Calculations on Sn2SiS2Se4 (P3m1) (at 1 GPa) with optB88-vdW yield a volume per atom of 23 Å^3/atom. With PBEsol, we obtain for tetragonal LaTi<sub>2</sub>Si<sub>4</sub> (I4/mmm) a volume per atom of 17 Å^3/atom. Calculations on SrMgRh2Ge2 (P-3m1) with r2SCAN yield a volume per atom of 19 Å^3/atom. With HSE03, we obtain for rhombohedral La<sub>2</sub>NiTe (R-3m) a volume per atom of 30 Å^3/atom. With PBEsol, we obtain for tetragonal Cu<sub>2</sub>STe (P-4m2) a volume per atom of 20 Å^3/atom. Calculations on Ni2PdSn (P63/mmc) with PET-OMat-S (machine-learned potential) yield a volume per atom of 15 Å^3/atom. Calculations on trigonal AgAlS<sub>2</sub> (P3m1) with WC yield a volume per atom of 18 Å^3/atom. Measurements on AgAlS2 (P3m1) find a volume of 18.14 Å³/atom (diffraction). With LDA, we obtain for tetragonal SrMgCdN<sub>2</sub> (I4mm) a volume per atom of 16 Å^3/atom. With mBEEF, we obtain for Mg2CdHgS2Se2 (Pmm2) a volume per atom of 26 Å^3/atom. Calculations on monoclinic Au<sub>3</sub>Ag<sub>2</sub> (C2/m) (pressurized to 2 GPa) with MACE-MPA-0 (machine-learned potential) yield a volume per atom of 18 Å^3/atom. Calculations on triclinic W<sub>2</sub>Mo<sub>2</sub>SeS<sub>7</sub> (P1) with r2SCAN+rVV10 yield a volume per atom of 18 Å^3/atom. Calculations on monoclinic SrSnP (P2<sub>1</sub>/m) with r2SCAN yield a volume per atom of 28 Å^3/atom. With mBEEF, we obtain for eta-Ti3N2 (R-3m) (at 10 GPa) a volume per atom of 11 Å^3/atom. Calculations on cubic W<sub>3</sub>Mo (Pm-3n) with LDA yield a volume per atom of 16 Å^3/atom. Calculations on rhombohedral LiNi (R-3m) with MS0 yield a volume per atom of 12 Å^3/atom. Calculations on LaAgAs (P63/mmc) with PBEsol yield a volume per atom of 23 Å^3/atom. Calculations on trigonal YCuTe<sub>2</sub> (P3m1) with r2SCAN yield a volume per atom of 28 Å^3/atom. With SevenNet-0 (machine-learned potential), we obtain for YPtP2 (I-4m2) a volume per atom of 19 Å^3/atom. Calculations on rhombohedral TaNbMo<sub>3</sub> (R3m) with HSE06 yield a volume per atom of 16 Å^3/atom. Calculations on orthorhombic Y<sub>3</sub>TiN<sub>4</sub> (Cmmm) with PET-OMat-S (machine-learned potential) yield a volume per atom of 13 Å^3/atom. Calculations on rhombohedral BaSrSbCl (R3m) with PET-MAD-S 1.6 (machine-learned potential) yield a volume per atom of 38 Å^3/atom. With r2SCAN, we obtain for orthorhombic CsMgCuSe<sub>2</sub> (Cmme) a volume per atom of 29 Å^3/atom. With PBEsol, we obtain for tetragonal ZrIr<sub>2</sub>Pd (P4/mmm) a volume per atom of 15 Å^3/atom. Calculations on chalcopyrite CdSnAs<sub>2</sub> with LDA yield a volume per atom of 27 Å^3/atom.